Simulation summary

[r²SCAN] AgCuAu3Sn3 (P3m1, #156), biaxial ε∥ = -1.5%, (10-10) plane: lattice parameter c = 10.79 Å, mass per unit volume = 11.03 g/cm³, mean nearest-neighbour distance = 2.701 Å, distance from silver to the closest atom in its first coordination shell = 2.804 Å, maximum distance from Ag to its first-shell neighbors = 2.817 Å, out-of-plane strain ε⊥ for the (10-10) orientation = 2.321 %
[GGA-PBEsol] Ni3ZnO7 (R-3, #148), biaxial ε∥ = -1%, (0001) plane: average electron effective mass = 1.58 m_e
[HSEsol] Ba2PbScTi2O9 (P-3m1, #164): average DOS within approximately ±0.4 eV of the Fermi level = 0.434 states/eV per atom
[HSE] HfCoCu4 (F-43m, #216): magnetic moment = 0.27 Bohr magnetons per atom
[GGA-PBEsol] CoNi7B4 (Amm2, #38), -1% [001] uniaxial strain: cell parameter a = 6.972 Å, length of lattice vector b = 4.212 Å, lattice parameter c = 6.893 Å, mass per unit volume = 8.416 g/cm³, mean nearest-neighbour distance = 2.082 Å, distance from nickel to the closest atom in its first coordination shell = 2.090 Å
[r²SCAN] Mn3Si (Pm-3n, #223), P = 6 GPa (remark: doubtful): atomic volume = 11.0 A^3/atom; vs measured: Mn3Si (Fm-3m) at ambient pressure: volume = 11.71 Å³/atom (diffraction)
[MN15] BeCd2HgS4 (I-42m, #121): calculated electronic band gap = 3.59 eV
[r²SCAN] Rb3OsS4 (I4/mmm): average DOS within approximately ±0.2 eV of the Fermi level = 0.566 states/eV per atom, spin polarization near the Fermi level = 53.05 %, largest atomic spin magnetic moment = 0.838 μB
[GGA-PBEsol] Mn2Cr3GaS8 (R-3m) (remark: not the ground state): calculated electronic band gap = 0.00 eV
[GGA-PBEsol] SrPb2As2 (P-3m1) (remark: doubtful: the gap is so narrow that the bands may be crossed or inverted): calculated electronic band gap = 0.08 eV
[HISS] GdNb2Al4 (I4/mmm): calculated electronic band gap = 0.00 eV
[GGA-PBEsol] BaSrCa4P2As2 (I4mm, #107): lowest zone-center optical phonon frequency (negative if imaginary) = -29.75 cm^-1, mean electronic dielectric constant ε∞ = 6.607, n∞ (orientational average) = 2.570